DFT results

At the r²SCAN+rVV10 level, Sb5O7I (P-62c) shows a V/N of 19.3 Å³/atom. As measured, Sb5O7I (P21/c) has a volume of 19.20 Å³/atom (diffraction).